Simulation summary

scheelite-type sodium periodate (space group I41/a)
functional: r²SCAN
lattice constant a: 5.316 Å
cell length c: 11.837 Å
observed: a = 5.337, c = 11.947 Å (diffraction)

chalcopyrite silver aluminum selenide
functional: SCAN
lattice constant a: 5.976 Å
cell length c: 10.929 Å
observed: a = 5.95, c = 10.71 Å (experiment)

TiNiSb (space group F-43m)
functional: PBE0
lattice constant a: 5.935 Å
observed: a = 5.878 Å (diffraction)

B1 hafnium carbide
functional: BLYP
lattice constant a: 4.700 Å
observed: a = 4.643 Å (NaCl type)

A-lanthanum oxide
functional: revPBE
lattice constant a: 3.957 Å
cell length c: 6.261 Å
observed: a = 3.937, c = 6.13 Å (hexagonal)

rock-salt europium sulfide
functional: HSE06+D3
lattice constant a: 5.859 Å
observed: a = 5.968 Å (fcc, 298 K)

orthorhombic GaGd4S9Sb (space group Aea2)
functional: HSE
lattice constant a: 13.582 Å
cell parameter along the b axis: 13.974 Å
cell length c: 14.266 Å
observed: a = 13.573, b = 13.896, c = 14.098 Å (293 K, diffraction, on the paper's own axes)

monoclinic CaO6Sr2W (space group P21/c)
functional: r²SCAN+D3
lattice constant a: 5.742 Å
cell parameter along the b axis: 5.854 Å
cell length c: 9.994 Å
β: 125.22 degrees
observed: a = 5.77, b = 5.854 Å (powder X-ray diffraction, on the paper's own axes)

defect chalcopyrite mercury thiogallate (space group I-4)
functional: revPBE
lattice constant a: 5.726 Å
cell length c: 10.517 Å
observed: a = 5.5 Å

CInZr2 MAX phase
functional: LAK
lattice constant a: 3.397 Å
cell length c: 15.277 Å
observed: a = 3.34, c = 14.91 Å (MAX phase)

B1 lithium bromide
functional: r²SCANh
lattice constant a: 5.481 Å
observed: a = 5.49 Å (298 K)

Hf3Ge2 (space group P4/mbm)
functional: vdW-DF3-opt2
lattice constant a: 7.111 Å
cell length c: 3.669 Å
observed: a = 7.06, c = 3.72 Å (U3Si2 type)

orthorhombic CePt (space group Cmcm)
functional: r²SCAN+D3
lattice constant a: 3.864 Å
cell parameter along the b axis: 11.110 Å
cell length c: 4.401 Å
observed: a = 3.884, b = 10.845, c = 4.516 Å (diffraction, on the paper's own axes)

Heusler Mn2VAl (space group Fm-3m)
functional: MS2
lattice constant a: 5.788 Å
observed: a = 5.897 Å

tetragonal Cs2Hg6S7 (space group P42nm)
functional: r²SCANh
lattice constant a: 14.120 Å
cell length c: 4.203 Å
observed: a = 13.958, c = 4.159 Å (tetragonal)

orthorhombic Ba2BiInS5 (space group Cmc21)
functional: PBE+D3
lattice constant a: 4.160 Å
cell parameter along the b axis: 18.237 Å
cell length c: 12.724 Å
observed: a = 4.253, b = 18.252, c = 12.685 Å (293 K, diffraction, on the paper's own axes)

NZP-type O12P3RbTi2
functional: RPBE
lattice constant a: 8.516 Å
cell length c: 23.994 Å
observed: a = 8.35, c = 23.43 Å (rhombohedral)

orthorhombic N8Si5Sr2 (space group Pmn21)
functional: LAK
lattice constant a: 5.723 Å
cell parameter along the b axis: 6.850 Å
cell length c: 9.352 Å

PrAlO3 (space group R-3c)
functional: r²SCAN+D4
lattice constant a: 5.341 Å
cell length c: 12.967 Å
observed: a = 5.334, c = 12.97 Å (rhombohedral, hexagonal cell)

delta-TaN (space group Fm-3m)
functional: GGA-PBEsol
lattice constant a: 4.377 Å
observed: a = 4.336 Å (δ, NaCl type, 298 K)

Mn3Sn (space group P63/mmc)
functional: PBE+D3
lattice constant a: 5.427 Å
cell length c: 4.332 Å
observed: a = 5.674, c = 4.537 Å (Ni3Sn (D0_19) type, Sn-saturated at 475-635 C, X-ray diffraction)

inverse spinel nickel ferrite (space group Imma)
functional: optB86b-vdW
lattice constant a: 5.841 Å
cell parameter along the b axis: 5.890 Å
cell length c: 8.227 Å

NaCl-type strontium selenide
functional: rVV10
lattice constant a: 6.303 Å
observed: a = 6.23 Å (cF8)

cubic Laves phase Cr2Zr
functional: revPBE
lattice constant a: 7.172 Å
observed: a = 7.195 Å (C15)